{"formula": "hcp copper (0001)", "case": "22.7 Å thick film", "xc": "r2SCAN", "mean nearest-neighbour distance [angstrom]": 2.528, "extent of the slab's atomic coordinates along the surface normal [angstrom]": 20.66, "closest atom–atom distance [angstrom]": 2.520}
{"formula": "Al₃Cu₄Ag₃", "sg": "P3m1, #156", "xc": "RPBE", "density of states within about 0.4 eV of the Fermi energy [states/eV per atom]": 0.250}
{"formula": "Sc2Te3", "sg": "R-3m", "case": "sheet, 2 layers", "xc": "PBE+D3(BJ)", "CBM depth below vacuum [eV]": 4.8}
{"formula": "InCs₆As₃", "sg": "P2₁/m, #11", "xc": "r2SCAN", "atomic volume [A^3/atom]": 41, "experiment": "volume 39.83 Å³/atom (diffraction)"}
{"formula": "HgLi₂I₄", "sg": "P-42m, #111", "xc": "PBE", "ρ [g/cc]": 4.457, "mean nearest-neighbour distance [angstrom]": 2.801, "a-axis lattice constant [angstrom]": 6.535, "unit-cell parameter c [angstrom]": 6.299, "average bond length from Li to its 4 closest atoms [angstrom]": 2.790}
{"formula": "wurtzite CdS", "sg": "P63mc", "case": "(10-10) surface, 10.9 Å film", "xc": "vdW-DF2", "remark": "doubtful: it includes the strain energy of another functional's geometry", "surface energy per unit area [J m⁻²]": 0.4}
{"formula": "Ga₂PAs", "sg": "P3m1, #156", "xc": "PBE", "a-axis lattice constant [angstrom]": 3.964, "unit-cell parameter c [angstrom]": 6.535, "ρ [g/cc]": 4.582, "mean nearest-neighbour distance [angstrom]": 2.414, "average bond length from Ga to its 4 closest atoms [angstrom]": 2.435}
{"formula": "Ga₃ScO₆", "sg": "R3, #146", "xc": "SevenNet-0 (machine-learned potential)", "bulk elastic modulus [GPa]": 190}
{"formula": "Sn₂Si₃C₅", "sg": "R3m, #160", "case": "neutral C-on-Si antisite (site 2 of 3), 30-atom host supercell", "xc": "HSE06@PBE", "computed energy of the lowest unoccupied state relative to the highest occupied state [eV]": 1.518}
{"formula": "zirconium oxide", "sg": "Pca2₁, #29", "xc": "MACE-MPA-0 (machine-learned potential)", "atomic volume [A^3/atom]": 12, "experiment": "volume 11.28 Å³/atom (diffraction)"}
{"formula": "InAlO₃ (10-10)", "sg": "P6₃/mmc, #194", "case": "8.5 Å thick film", "xc": "rev-vdW-DF2", "computed Eg^dir [eV]": 1.478}
{"formula": "Si2GeO6", "sg": "C2", "case": "Al substituting for Ge, 1 in 4", "xc": "PBE", "computed width of the largest electronic gap close to EF [eV]": 4.410, "computed energy of the lowest unoccupied state relative to the highest occupied state [eV]": 0.000}
{"formula": "antifluorite lithium sulphide (110)", "sg": "Fm-3m, #225", "case": "10.1 Å thick film", "xc": "PBE", "surface energy per unit area [J m⁻²]": 0.5}
{"formula": "Ga₂AlIn₃P₃As₃", "sg": "Cm, #8", "xc": "HSE06@PBE", "computed band gap [eV]": 0.9}
{"formula": "RuIr₃Se₈", "sg": "R-3, #148", "xc": "MACE-MPA-0 (machine-learned potential)", "G_VRH [GPa]": 95.34, "E_Hill [GPa]": 238.2, "highest Gamma-point phonon wavenumber of the calculated cell [cm^-1]": 247.5, "E_mix (ref. RuSe₂ and IrSe₂, both Pa-3) [meV/atom]": -15.96, "ν (Hill average)": 0.249, "polycrystalline longitudinal sound velocity [km s⁻¹]": 5.391}
{"formula": "TiNbAl6", "sg": "C2/m", "case": "In substituting for Al (next to 8 Al, 1 Nb and 3 Ti), 1 in 18", "xc": "PW91", "remark": "doubtful: it includes the strain energy of another functional's geometry", "ΔE_sub [eV]": 0.8}